Crystal  Symmetry  Case  Theory  Remark  Result  experiment
CuMo  P4/nmm  -  DFT (LDA)  -  density of states within about 0.2 eV of the Fermi level 0.561 states/eV per atom; mean Fermi velocity 4.134 10⁵ m/s  -
Al  Fm-3m  -1% uniaxial strain along [001]  vdW-DF  -  density of states within about 0.2 eV of the Fermi level 0.418 states/eV per atom; mean Fermi velocity 14.42 10⁵ m/s; Drude plasma energy (mean over directions) 12.44 eV; Drude plasma energy (in the basal plane) 12.48 eV; Drude plasma energy (along c) 12.35 eV; resistivity times mean free path, ρλ (mean over directions) 5.091 10⁻¹⁶ Ω m²  unstrained Al (Fm-3m): plasma energy 15.3 eV (Drude fit to optical data), plasma energy 14.98 eV, plasma energy 14.8 eV, product of resistivity and mean free path 7.6 10⁻¹⁶ Ω m² (single crystal, by Fuchs' model, residual resistivity against thickness)
Nb<sub>4</sub>Si<sub>2</sub>CN  P-3m1  on the lattice of Nb4Al2CN  DFT (r2SCAN)  -  density of states within about 0.2 eV of the Fermi level 0.538 states/eV per atom  -
fcc Li  -  +2.4% biaxial strain in the (110) plane  DFT (PBEsol)  -  density of states within about 0.2 eV of the Fermi level 0.491 states/eV per atom; mean Fermi velocity 8.054 10⁵ m/s; Drude plasma energy (mean over directions) 6.582 eV; resistivity times mean free path, ρλ (mean over directions) 9.669 10⁻¹⁶ Ω m²; mean in-plane stress, positive in tension 0.519 GPa  unstrained Li (Im-3m): plasma energy 6.4 eV (by fitting optical data)
alpha-Ta  -  -1% biaxial strain in the (001) plane  DFT (PBEsol)  -  density of states within about 0.2 eV of the Fermi level 1.296 states/eV per atom; mean Fermi velocity 6.156 10⁵ m/s; Drude plasma energy (mean over directions) 9.154 eV; Drude plasma energy (in the basal plane) 9.238 eV; Drude plasma energy (along c) 8.984 eV; resistivity times mean free path, ρλ (mean over directions) 4.110 10⁻¹⁶ Ω m²  unstrained Ta (Im-3m): plasma energy 6.2 eV, plasma energy 7.2 eV (295 K, Drude fit)
TiGa3  P4/mmm  -  DFT (r2SCAN)  -  density of states within about 0.2 eV of the Fermi level 0.599 states/eV per atom; mean Fermi velocity 4.918 10⁵ m/s; Drude plasma energy (mean over directions) 5.416 eV; Drude plasma energy (in the basal plane) 5.516 eV; Drude plasma energy (along c) 5.211 eV; resistivity times mean free path, ρλ (mean over directions) 10.02 10⁻¹⁶ Ω m²  -
VMoC  R3m  -  WC  -  density of states within about 0.2 eV of the Fermi level 0.791 states/eV per atom; mean Fermi velocity 3.544 10⁵ m/s  -
OsO2  P42/mnm  -4.5% biaxial strain in the (110) plane  DFT (r2SCAN)  -  density of states within about 0.2 eV of the Fermi level 0.474 states/eV per atom; Drude plasma energy (mean over directions) 3.826 eV; resistivity times mean free path, ρλ (mean over directions) 13.52 10⁻¹⁶ Ω m²; energy relative to the unstrained cell 121.6 meV/atom; mean in-plane stress, positive in tension -44.55 GPa  -
D022 Al<sub>3</sub>Ta  I4/mmm  -  DFT (r2SCAN)  -  density of states within about 0.2 eV of the Fermi level 0.134 states/eV per atom  -
ScCd  Pm-3m  on the lattice of AgCd  DFT (LDA)  -  density of states within about 0.2 eV of the Fermi level 1.178 states/eV per atom; mean Fermi velocity 2.954 10⁵ m/s; shear modulus (Hill average) 46.67 GPa; Young's modulus (Hill average) 127.6 GPa; elastic constant C11 178.1 GPa; elastic constant C12 151.0 GPa  -
TiP<sub>2</sub>  P6/mmm  -  DFT (PBEsol)  -  density of states within about 0.2 eV of the Fermi level 0.785 states/eV per atom; mean Fermi velocity 5.136 10⁵ m/s  -
InBAs<sub>2</sub>  R3m  on the lattice of GaBAs2  DFT (PBE)  -  density of states within about 0.2 eV of the Fermi level 0.113 states/eV per atom  -
A15 PtV<sub>3</sub>  Pm-3n  -  DFT (r2SCAN)  -  density of states within about 0.2 eV of the Fermi level 1.312 states/eV per atom  -
Lu  P63/mmc  at 1.5 GPa  LAK  -  density of states within about 0.2 eV of the Fermi level 1.474 states/eV per atom; mean Fermi velocity 3.458 10⁵ m/s  -
ordered Hf<sub>0.5</sub>Zr<sub>0.5</sub>C  P4/mmm  -  revPBE  -  density of states within about 0.2 eV of the Fermi level 0.139 states/eV per atom  -
AgCuTi<sub>2</sub>  P4/mmm  -  DFT (PBE)  -  density of states within about 0.2 eV of the Fermi level 1.351 states/eV per atom  -
Al<sub>5</sub>Nb<sub>3</sub>  P4/mmm  -  DFT (PBEsol)  -  density of states within about 0.2 eV of the Fermi level 0.493 states/eV per atom; shear modulus (Hill average) 61.25 GPa; Young's modulus (Hill average) 160.5 GPa; elastic constant C11 182.8 GPa; elastic constant C12 154.9 GPa; elastic constant C13 99.90 GPa  -
WTiHfC<sub>2</sub>  R3m  on the lattice of HfVWC2  r²SCAN+SOC  -  density of states within about 0.2 eV of the Fermi level 0.224 states/eV per atom  -
AlB2-type ZrB<sub>2</sub>  -  -  PW91  -  density of states within about 0.2 eV of the Fermi level 0.101 states/eV per atom  -
body-centered cubic Nb  -  -  DFT (LDA)  -  density of states within about 0.2 eV of the Fermi level 1.448 states/eV per atom; mean Fermi velocity 5.836 10⁵ m/s  -
GaRhLi<sub>2</sub>  F-43m  on the lattice of Li2AuGa  DFT (PBEsol)  -  density of states within about 0.2 eV of the Fermi level 0.362 states/eV per atom; mean Fermi velocity 7.187 10⁵ m/s  -
CuZn  Pmma  -  DFT (PBEsol)  -  density of states within about 0.2 eV of the Fermi level 0.254 states/eV per atom; mean Fermi velocity 11.53 10⁵ m/s; Drude plasma energy (mean over directions) 9.405 eV; resistivity times mean free path, ρλ (mean over directions) 7.108 10⁻¹⁶ Ω m²  -
CsCl-type CuSc  -  -  DFT (PBEsol)  -  density of states within about 0.2 eV of the Fermi level 0.663 states/eV per atom; mean Fermi velocity 4.940 10⁵ m/s; shear modulus (Hill average) 43.98 GPa; Young's modulus (Hill average) 114.7 GPa; elastic constant C11 142.3 GPa; elastic constant C12 75.27 GPa  -
TaNbC  P3m1  -  DFT (PBE)  -  density of states within about 0.2 eV of the Fermi level 0.280 states/eV per atom; mean Fermi velocity 3.559 10⁵ m/s  -
TiCuAl2  P4/mmm  -  PW91  -  density of states within about 0.2 eV of the Fermi level 0.468 states/eV per atom; mean Fermi velocity 4.548 10⁵ m/s  -
rock-salt LuS  Fm-3m  -  DFT (r2SCAN)  -  density of states within about 0.2 eV of the Fermi level 0.404 states/eV per atom; mean Fermi velocity 9.638 10⁵ m/s; Drude plasma energy (mean over directions) 7.388 eV; resistivity times mean free path, ρλ (mean over directions) 9.355 10⁻¹⁶ Ω m²  -
C15 ScAl2  Fd-3m  -  DFT (PBE)  -  density of states within about 0.2 eV of the Fermi level 0.607 states/eV per atom  -
Ga<sub>2</sub>Ni  P-3m1  -  DFT (PBEsol)  -  density of states within about 0.2 eV of the Fermi level 0.429 states/eV per atom  -
Ni<sub>3</sub>Ge  Pm-3m  on the lattice of Ni3Sn  DFT (PBEsol)  doubtful: the average over energy may be far from the value at the Fermi level itself, and can even change the other way  density of states within about 0.2 eV of the Fermi level 0.706 states/eV per atom  -
NiSi2  Fm-3m  at 6 GPa  DFT (PBE)  -  density of states within about 0.2 eV of the Fermi level 0.291 states/eV per atom; mean Fermi velocity 6.603 10⁵ m/s  -
silver subfluoride (Ag2F)  P-3m1  -  PBE+D3(BJ)  -  density of states within about 0.2 eV of the Fermi level 0.120 states/eV per atom  -
B2 ZnY  -  +3% uniaxial strain along [001]  DFT (r2SCAN)  -  density of states within about 0.2 eV of the Fermi level 0.903 states/eV per atom; mean Fermi velocity 3.690 10⁵ m/s; Drude plasma energy (mean over directions) 4.385 eV; Drude plasma energy (in the basal plane) 4.236 eV; Drude plasma energy (along c) 4.669 eV; resistivity times mean free path, ρλ (mean over directions) 12.02 10⁻¹⁶ Ω m²  -